DFT results

DFT (PBEsol) gives TiRuFeGe [No. 216] an average volume per atom of 12.7 A^3/atom.
PET-MAD-S 1.6 (machine-learned potential) gives Rh12Ti3Al [No. 42] an average volume per atom of 14.0 A^3/atom.
DFT (PBEsol) gives MoZn3 [No. 221] an average volume per atom of 13.8 A^3/atom.
SOGGA gives ZrCuGeAs [No. 129] an average volume per atom of 16.0 A^3/atom.
When CrPt3 (Pm-3m) is measured, the volume is 14.52 Å³/atom (diffraction). PET-OMat-S (machine-learned potential) gives L12 CrPt3 [Pm-3m] an average volume per atom of 14.9 A^3/atom.
Experimentally, LiSrAs (Pnma) has a volume of 23.13 Å³/atom (295 K, diffraction). r²SCAN+rVV10 gives LiSrAs [Pnma] an average volume per atom of 22.9 A^3/atom.
DFT (PBEsol) predicts that AuPd2InSn2 [No. 164] has an average volume per atom of 19.4 A^3/atom.
DFT (PBEsol) gives CaAu3Sn3 [No. 11] an average volume per atom of 22.9 A^3/atom.
DFT (PBEsol) predicts that ordered Ga0.5Al0.5Sb [No. 31] has an average volume per atom of 28.8 A^3/atom.
HISS gives Ti2PbN [No. 166] an average volume per atom of 15.0 A^3/atom.
r2SCAN meta-GGA predicts that AuZn4Ga [No. 123] has an average volume per atom of 15.5 A^3/atom.
DFT-LDA predicts that MgNi2In [No. 194] has an average volume per atom of 14.4 A^3/atom.
DFT (PBEsol) gives HfZrTi6Ge4 [No. 38] (remark: doubtful: it relaxed to a cell whose proportions differ from the given one's by over 8%) an average volume per atom of 16.6 A^3/atom.
optB88-vdW predicts that Ca2HFBrCl [I212121] has an average volume per atom of 18.4 A^3/atom.
MACE-MPA-0 (machine-learned potential) predicts that Sc6HfZrO2 [No. 8] has an average volume per atom of 19.1 A^3/atom.
MACE-MPA-0 (machine-learned potential) predicts that HfZrCuSi4 [No. 63] has an average volume per atom of 15.8 A^3/atom.
r2SCAN meta-GGA predicts that Ca4MnCu5Ni2As8 [No. 121] has an average volume per atom of 17.5 A^3/atom.
PET-OMAD-S (machine-learned potential) predicts that ZrTiWSi2 [Cmmm] has an average volume per atom of 15.6 A^3/atom.
DFT (PBEsol) predicts that ordered Hg0.5Zn0.5Se [No. 122] has an average volume per atom of 25.4 A^3/atom.
r2SCAN meta-GGA gives Ba2CuO2ClBr [No. 42] an average volume per atom of 21.1 A^3/atom.
Experimentally, SrHgO2 (P3221) has a volume of 20.14 Å³/atom (diffraction). DFT (PBEsol) predicts that SrHgO2 [No. 166] has an average volume per atom of 19.9 A^3/atom.
DFT (PBEsol) gives Ce2Pd2In [P4/mbm] an average volume per atom of 22.2 A^3/atom.
HISS gives CoNiAgAl3 [No. 139] an average volume per atom of 13.0 A^3/atom.
DFT (PBEsol) gives Be2HgZnTe2Se2 [No. 8] an average volume per atom of 23.7 A^3/atom.
When CaMoO4 (I41/a) is measured, the volume is 12.98 Å³/atom (diffraction). SCAN+rVV10 gives CaMoO4 [No. 125] an average volume per atom of 12.6 A^3/atom.
r²SCAN+SOC predicts that Ti2PdGe2 [P4/mbm] has an average volume per atom of 15.7 A^3/atom.
MACE-MPA-0 (machine-learned potential) predicts that TaWCo6 [No. 25] has an average volume per atom of 12.0 A^3/atom.
Experimentally, LaGaO3 (Pnma) has a volume of 11.78 Å³/atom (diffraction). SevenNet-l3i5 (machine-learned potential) gives LaGaO3 [No. 74] an average volume per atom of 12.2 A^3/atom.
r2SCAN meta-GGA predicts that Pb5S3SeTe [Imm2] has an average volume per atom of 28.9 A^3/atom.
r2SCAN meta-GGA predicts that HfWAs2 [No. 26] has an average volume per atom of 18.0 A^3/atom.
rVV10 gives SnBiSbTe4 [No. 10] an average volume per atom of 34.8 A^3/atom.
r²SCAN+rVV10 predicts that CsTiSe2 [No. 15] has an average volume per atom of 34.4 A^3/atom.